At the r2SCAN level, Al2InN4Sc in R-3m, No. 166 (7.5 GPa) shows a cell volume per atom of 10 Å3/atom.

According to LDA, B3InP2Sb2 in C2, No. 5 has a cell volume per atom of 17 Å3/atom.

According to r2SCAN, Al3PSb2 in P3m1, No. 156 (+0.8% uniaxial strain parallel to [0001]) has a strain energy per atom of 0.624 meV/atom and an applied uniaxial stress (σ > 0 for tension) of 0.940 GPa.

At the GFN1-xTB (tight binding) level, Ga2InP3 in I-4m2, No. 119 shows a lowest q = 0 optical phonon frequency ν_opt (minus sign if imaginary) of 67.18 cm⁻¹.

At the PET-OMAD-S+D3(BJ) (machine-learned potential) level, Be2SSe in P-4m2, No. 115 (under biaxial strain of -1% in the (100) plane) shows a directionally averaged lattice thermal conductivity κ_L at 300 K of 113.9 W m⁻¹ K⁻¹, a lattice thermal conductivity perpendicular to the c axis at 300 K of 129.5 W m⁻¹ K⁻¹, a κ_L along the c axis at 300 K of 82.79 W m⁻¹ K⁻¹ and a mean κ_lat of the monoisotopic crystal at T = 300 K of 157.9 W m⁻¹ K⁻¹.

At the LDA level, AsAu2O8P in C2, No. 5 shows a computed minimum direct band gap of 1.871 eV.

At the PBEsol level, In4MgO8Zn in R3m, No. 160 shows a Voigt–Reuss–Hill shear modulus of 56.48 GPa, an aggregate Young's modulus Y (VRH) of 150.4 GPa, a single-crystal elastic constant C11 of 244.7 GPa, a single-crystal elastic constant C12 of 116.4 GPa and a single-crystal elastic constant C13 of 100.9 GPa.

At the PET-OMat-S (machine-learned potential) level, MnSn in P213 shows a lowest q = 0 optical phonon frequency ν_opt (minus sign if imaginary) of 82.32 cm⁻¹.

At the HSE06 level, CoHfInIr in Imm2, No. 44 shows a magnetic moment of 0.3 μ_B/atom.

According to PET-OMat-S (machine-learned potential), Au2NbV in P4/mmm, No. 123 has a single-crystal elastic constant C44 of 103.1 GPa, a VRH Poisson's ratio of 0.332, a polycrystalline longitudinal sound velocity of 4.209 km s⁻¹, an aggregate shear-wave velocity V_S of 2.114 km s⁻¹ and a θ_D^el of 276.1 K.

According to r2SCAN, Co4Mn3Zn in R-3m, No. 166 has a DOS near E_F (about ±0.2 eV) of 0.891 states/eV per atom, a spin polarization near the Fermi level of -0.99 % and a largest on-site spin moment of 3.186 μ_B.

At the r2SCAN+D3(BJ)-ATM level, calcium thioaluminate in Cccm, No. 66 shows a cell volume per atom of 22 Å3/atom.

According to PBEsol, C4CaN4S4Sn in C2, No. 5 has an aggregate shear-wave velocity V_S of 2.454 km s⁻¹ and a θ_D^el of 316.0 K.

According to PET-OMat-S (machine-learned potential), CN3NbTi3 in P3m1, No. 156 has a cell volume per atom of 10 Å3/atom.

At the AM05 level, AlCuSc2 in P4/mmm, No. 123 shows a formation energy from the elements of -0.4 eV per atom.

According to HSE06, CoNiW2 in Pmm2, No. 25 has a DOS near E_F (about ±0.2 eV) of 0.479 states/eV per atom, an average band velocity magnitude at E_F of 5.379 10⁵ m/s, a Voigt–Reuss–Hill shear modulus of 90.56 GPa, an aggregate Young's modulus Y (VRH) of 247.0 GPa, a VRH Poisson's ratio of 0.364 and a polycrystalline longitudinal sound velocity of 5.184 km s⁻¹.

As measured, CaO (Fm-3m) has a highest zone-centre phonon of 295 cm⁻¹ (infrared dielectric response). According to r2SCAN+rVV10, calcia in P63mc, No. 186 (remark: without LO-TO splitting) has a highest phonon wavenumber at q = 0 (without LO–TO splitting) of 484 cm⁻¹.

At the MACE-MPA-0 (machine-learned potential) level, WNi3 in P63/mmc shows a bulk modulus B of 216 GPa.

At the HSE06 level, As4GeHg2Si in I-42m, No. 121 shows a DOS near E_F (about ±0.2 eV) of 0.062 states/eV per atom.

According to PBEsol, Al2AsBi3In2 in P3m1, No. 156 has a bulk modulus B of 43 GPa.

At the optB86b-vdW level, Co2FeIr6 in P-31m, No. 162 (remark: not the ground state) shows a DOS near E_F (about ±0.4 eV) of 1.169 states/eV per atom, a spin polarization near the Fermi level of -9.19 %, a largest on-site spin moment of 2.528 μ_B and a mixing enthalpy with respect to P-3m1 FeIr2 and P-3m1 CoIr2 of -7.673 meV/atom.

At the optB88-vdW level, SrRuTeO6 in P312 (at 10 GPa) shows a magnetic moment of 0.2 μ_B/atom.

At the r2SCAN+D3(BJ) level, As2OSe2 in C2/m, No. 12 shows a cell volume per atom of 21 Å3/atom.

At the PBEsol level, PdRhTa2 in P4/mmm, No. 123 shows a θ_D^el of 327.9 K.

At the HSE12s level, Ag3Ba4CuMg4 in I4mm, No. 107 shows a DOS near E_F (about ±0.4 eV) of 0.704 states/eV per atom and a mixing enthalpy with respect to P4/nmm BaMgCu and P4/nmm BaMgAg of 2.307 meV/atom.

At the PBEsol level, Mg2Se5Sn4Te in P3m1, No. 156 shows a cell volume per atom of 25 Å3/atom.

According to PET-MAD-S 1.6 (machine-learned potential), Ba3La in P4/mmm, No. 123 has a cell volume per atom of 54 Å3/atom.

At the r2SCAN level, GaIrV6 in Pm-3, No. 200 shows a cell volume per atom of 13 Å3/atom.

At the PET-OMat-S (machine-learned potential) level, MgSc3Ru2 in P4/mmm shows a lowest q = 0 optical phonon frequency ν_opt (minus sign if imaginary) of 78.37 cm⁻¹.

At the HSE06+D3(BJ) level, AlSeH in P1 shows a computed minimum direct band gap of 3.764 eV.

According to optB88-vdW, AlPt4Ti in Cmmm, No. 65 has a DOS near E_F (about ±0.2 eV) of 0.438 states/eV per atom.

At the r2SCAN+rVV10+SOC level, Cl6LiNa2Rh in R3, No. 146 shows a cell volume per atom of 23 Å3/atom.